First-principles data

SOGGA run on Sr2H3Br in P-3m1 finished: theoretical direct band gap = 1.816 eV
HSE run on KAu in Cmcm finished: theoretical direct band gap = 0.315 eV
HSE run on Pb2SnS3 in Imm2 finished: theoretical direct band gap = 0.152 eV
PBEsol0 run on LaYO4 in P1 finished: theoretical direct band gap = 5.567 eV
HSE run on Zn2GeSiN4 in I-42m, -3% strain along [001], no Poisson relaxation finished: theoretical direct band gap = 3.499 eV
HSEsol run on AlB4N5 in Imm2, biaxial ε∥ = +2%, (001) plane finished: theoretical direct band gap = 4.499 eV
MN15-L run on Ba2ZrTiN4 in P4mm, -1.2% biaxial strain in the (001) plane finished: theoretical direct band gap = 1.350 eV
GGA-PBEsol run on Pb5S2Se3 in I4/mmm, +3% biaxial strain in (001), no Poisson relaxation finished: theoretical direct band gap = 0.330 eV
HSE run on chalcopyrite AgAlSe2, pressure: 2 GPa finished: theoretical direct band gap = 2.410 eV [observed: AgAlSe2 (chalcopyrite, I-42d) at ambient pressure: band gap = 2.55 eV]
DD-PBE0 run on BaSrMgAs2 in Cmc21 finished: theoretical direct band gap = 1.775 eV
LDA+U run on La2Hf2O7 in C2/m finished: theoretical direct band gap = 4.093 eV
mTASK run on SrIn2I4 in C2/m finished: theoretical direct band gap = 3.719 eV
HSE run on rock-salt TlBr in Fm-3m finished: theoretical direct band gap = 2.994 eV [observed: TlBr (Pm-3m): smallest direct gap = 3.05 eV (optical)]
LC-ωPBE run on SnGeSi6 in Pm, shear strain of +1.5% between the [100] and [001] directions finished: theoretical direct band gap = 4.895 eV
GGA-PBEsol run on RbNa2CuO2 in Pnnm finished: theoretical direct band gap = 1.566 eV
HSE run on PbSbO2F in P21/m finished: theoretical direct band gap = 3.704 eV